With HISS, we obtain for the (11-20) surface of Nb4AgSnC2 in P-6m2 (7.9 Å film) a calculated band gap of 0.00 eV.

With PBEsol+DMFT, we obtain for the (001) surface of TaPd2 in I4/mmm (4.2 Å film) a calculated band gap of 0.00 eV.

Calculations on the rhombohedral ordered Sc2AgIn0.5Al0.5 (10-10) surface in R-3m (4.2 Å thick film) with HSE06 yield a calculated band gap of 0.00 eV.

With HSE06, we obtain for the trigonal Ba7Sr4Ca (10-10) surface in P-3m1 (17.5 Å thick film) a calculated band gap of 0.00 eV.

Calculations on a (0001)-oriented slab of Ni2AgIn2 (about 10 Å thick, orientation given in the ordered crystal's axes, with palladium in place of the outermost indium) with HSE06 yield a calculated band gap of 0.00 eV.

Calculations on monoclinic Zr2TiVTe8 in C2/m with HSE06+D3(BJ) yield a calculated band gap of 0.00 eV.

Calculations on the cubic ThNiPb (110) surface in F-43m (13.9 Å thick film) with LDA (remark: doubtful: the gap is so narrow that the bands may be crossed or inverted) yield a calculated band gap of 0.03 eV.

Calculations on a (11-20)-oriented slab of CuIrS2 (about 14 Å thick, orientation given in the ordered crystal's axes, with titanium in place of the outermost iridium) with HSE06 yield a calculated band gap of 0.00 eV.

With vdW-DF2, we obtain for the trigonal PtCuAl (11-20) surface in P-3m1 (6.4 Å thick film) a calculated band gap of 0.00 eV.

In experiments on SrZnO2 (Pnma), the band gap is 3.95 eV (nanostructure, optical absorption edge). Calculations on the orthorhombic SrZnO2 (100) surface in Pnma (8.7 Å thick film) with PBEsol (remark: doubtful: the cells may differ in a second way, such as a distortion that only some of them made, so their differences needn't come from the stated change) yield a calculated band gap of 1.22 eV.

Calculations on the orthorhombic MgZn2S2Te (100) surface in Imm2 (10.0 Å thick film) with LDA yield a calculated band gap of 1.76 eV.

Calculations on monoclinic Cd3Zn3S2Te3Se in Pm with HSE06 yield a calculated band gap of 1.41 eV.

Calculations on the (010) surface of GaAlBAs3 in Imm2 (11.3 Å film) with r²SCAN yield a calculated band gap of 0.36 eV.

Calculations on Pd2AuSn4 in C2/m with SG4 yield a calculated band gap of 0.00 eV.

Calculations on the orthorhombic Nb4Pt (100) surface in Fmmm (3.4 Å thick film) with HSE06 yield a calculated band gap of 0.00 eV.

With HSE03, we obtain for a free-standing 2D crystal of triclinic PdSe6I2 in P-1 (4 layers thick) a calculated band gap of 1.54 eV.

With TM, we obtain for Tl4ZrSe4 in C2/m a calculated band gap of 0.87 eV.

With HSE06, we obtain for monoclinic ordered Zn0.2Cd0.8S0.4Te0.6 in Cm a calculated band gap of 1.16 eV.

Calculations on Sn3SiGe in R3m with HSE06 yield a calculated band gap of 0.00 eV.

Calculations on a sheet of SnGe2Te3 in P3m1 (2 layers) with HSE06 yield a calculated band gap of 0.00 eV.

With HSE06, we obtain for the (11-20) surface of CuInO3 in R3m (10.2 Å film) (remark: doubtful: the cells may differ in a second way, such as a distortion that only some of them made, so their differences needn't come from the stated change) a calculated band gap of 1.59 eV.

Calculations on cubic ordered Ba0.5Sr0.25Ca0.25 in F-43m with r²SCAN yield a calculated band gap of 0.00 eV.

Calculations on the tetragonal NaLiTe (100) surface in P4/nmm (9.0 Å thick film) with HSE06 yield a calculated band gap of 2.77 eV.

Calculations on the tetragonal TiMo8 (100) surface in I4/mmm (9.4 Å thick film) with HISS yield a calculated band gap of 0.00 eV.

With AM05, we obtain for trigonal TiNbMn4 in P-3m1 a calculated band gap of 0.00 eV.

With LAK, we obtain for the trigonal Pb2SnS2Te (11-20) surface in P-3m1 (8.5 Å thick film) a calculated band gap of 1.32 eV.

With rVV10, we obtain for the rhombohedral Pt3Te8 (0001) surface in R-3 (10.8 Å thick film) a calculated band gap of 0.00 eV.

With HSE06, we obtain for the hexagonal Hf4AuSnN2 (11-20) surface in P-6m2 (8.1 Å thick film) a calculated band gap of 0.00 eV.

Calculations on HgAlSCl in P3m1 with HISS+SOC yield a calculated band gap of 2.06 eV.

Calculations on In2Al5GaSe4S4 in Cm with PBEsol+D3(BJ) yield a calculated band gap of 1.01 eV.

With HSE06, we obtain for the (110) surface of TaRhCoZn in F-43m (4.2 Å film) a calculated band gap of 0.00 eV.

With HSE06, we obtain for the monoclinic Hf2CuGe (010) surface in P2_1/m (7.5 Å thick film) a calculated band gap of 0.00 eV.